Q: What does r2SCAN give for tetragonal BaCaTi2O6 (I-42m)?
A: The computed minimum direct band gap is 2.381 eV.

Q: What does r2SCAN give for orthorhombic KScPb2O6 (Amm2) (at a pressure of 10 GPa)?
A: The computed minimum direct band gap is 1.163 eV.

Q: What does PBE give for monoclinic ordered Ga0.625Al0.375N (Cm) (-2.4% equibiaxial strain in (001))?
A: The computed minimum direct band gap is 2.652 eV.

Q: What does HSE06@PBE give for thortveitite-type indium germanate (C2/m) (at a pressure of 3 GPa)?
A: The computed minimum direct band gap is 3.945 eV.
Experiment gives In2Ge2O7 (C2/m) at ambient pressure a band gap of 4.43 eV.

Task: estimate the GW (G0W0@PBE) result for cubic Sr3CdF8 (Pm-3m).
Answer: computed minimum direct band gap 7.975 eV

Task: estimate the PBE result for alpha-sodium aluminate (+1% uniaxial strain parallel to [1-100]).
Answer: computed minimum direct band gap 4.705 eV

Task: estimate the PBE0@PBE result for chalcopyrite BeSnAs2 (uniaxially strained by +1% along [110], zero transverse strain).
Answer: computed minimum direct band gap 1.949 eV

Task: estimate the HSE06@PBE result for GeSi2N4 (Pm) (+2.4% biaxial strain in the (001) plane).
Answer: computed minimum direct band gap 5.102 eV

Task: estimate the PBE0@PBE result for trigonal Hf2ZrO6 (P-3m1).
Answer: computed minimum direct band gap 6.256 eV

Q: What does HSE06@PBE give for rhombohedral BaSrNF (R3m)?
A: The computed minimum direct band gap is 2.645 eV.

Task: estimate the r2SCAN result for trigonal Zr2TiSe6 (P-3m1) (remark: doubtful: the gap is so narrow that the bands may be crossed or inverted).
Answer: computed minimum direct band gap 0.349 eV

Task: estimate the HSE06@PBE result for LuGa3O6 (Cm) (+2.4% biaxial strain in the (010) plane).
Answer: computed minimum direct band gap 3.840 eV

Q: What does HSE06@PBE give for W2Mo2SeTe7 (P3m1) (-3% biaxial strain in the (0001) plane, other dimensions held)?
A: The computed minimum direct band gap is 1.296 eV.

Task: estimate the HSE06@PBE result for cubic Ca3CdF8 (Pm-3m).
Answer: computed minimum direct band gap 7.212 eV

Task: estimate the B3LYP result for orthorhombic AuSe2NbO7 (Cmcm).
Answer: computed minimum direct band gap 2.277 eV

Q: What does RPBE+D3 give for cubic cadmium sulphide (F-43m) (-1.5% equibiaxial strain in (111))?
A: The computed minimum direct band gap is 1.211 eV.
Measurements on unstrained CdS (cubic, F-43m) find a band gap of 2.41 eV.

Q: What does LDA give for GaSbO4 (P3121)?
A: The computed minimum direct band gap is 2.096 eV.

Task: estimate the PBE0 result for rock-salt LaP (Fm-3m) (+1.2% biaxial strain in the (001) plane) (remark: doubtful: the step to a band edge, which was taken from another method's bands, may not hold here).
Answer: computed minimum direct band gap 1.193 eV

Q: What does HSE06@PBE give for monoclinic MgCdZn2O4 (Pm) (+2.4% uniaxial strain parallel to [010])?
A: The computed minimum direct band gap is 2.322 eV.

Task: estimate the r2SCAN result for BaCaHf2O6 (P4/mmm).
Answer: computed minimum direct band gap 4.305 eV

Task: estimate the PBEsol result for orthorhombic gallium vanadate (GaVO4) (Cmmm).
Answer: computed minimum direct band gap 0.425 eV

Q: What does PBE give for cubic tungsten dinitride (WN2) (Fd-3m) (uniaxially strained by +4.5% along [001], zero transverse strain)?
A: The computed minimum direct band gap is 0.575 eV.

Task: estimate the GW (G0W0@PBE) result for w-BN (P63mc).
Answer: computed minimum direct band gap 10.22 eV
Experimentally, BN (hexagonal (h-BN), P63/mmc) has a smallest direct gap of 6.45 eV (film, doped, 300 K, photocurrent excitation spectroscopy).

Task: estimate the LDA result for trigonal ordered Cd0.875Mg0.125Se (P3m1).
Answer: computed minimum direct band gap 0.500 eV

Q: What does LDA give for a sheet of ZrSSe?
A: The computed minimum direct band gap is 0.576 eV.

Task: estimate the PBE0@PBE result for monoclinic ordered Ge0.375Si0.625 (Cm) (-1.5% uniaxial strain parallel to [100]).
Answer: computed minimum direct band gap 1.932 eV

Q: What does PBEsol give for rocksalt gallium nitride?
A: The computed minimum direct band gap is 2.791 eV.
As measured, GaN (P63mc) has a band gap of 3.42 eV (direct).

Q: What does PBEsol give for Rb2CaZnF6 (P4/mmm)?
A: The computed minimum direct band gap is 5.734 eV.

Task: estimate the HSEsol result for Cu2BrI (Pmc21).
Answer: computed minimum direct band gap 2.219 eV

Task: estimate the GW (G0W0@PBE) result for tetragonal lutetium niobate (LuNbO4) (P-4m2) (at a pressure of 20 GPa) (remark: doubtful: the step to a band edge, which was taken from another method's bands, may not hold here).
Answer: computed minimum direct band gap 1.088 eV

Q: What does BLYP give for orthorhombic Si2GeO6 (C222) (-1.6% equibiaxial strain in (001))?
A: The computed minimum direct band gap is 4.757 eV.

Task: estimate the mBJ result for orthorhombic InAl2PAs2 (Imm2).
Answer: computed minimum direct band gap 1.933 eV